According to PBE, Ni$_3$Sn [R$\bar{3}$m] has a volume per atom of 14 Å³ per atom. Experiment gives Ni3Sn (Fm-3m) a volume of 13.37 Å³/atom (diffraction).